Ca6Si3O11(OH)2 (P-1): theory against experiment

Volume
- calculated, r2SCAN: 12.39 Å³/atom
- experiment: 12.45 Å³/atom (diffraction)

Density
- calculated, r2SCAN: 2.99 g/cm³
- experiment: 2.98 g/cm³ (dellaite)
- experiment: 2.94 g/cm³ (dellaite, calculated from X-ray cell, synthetic)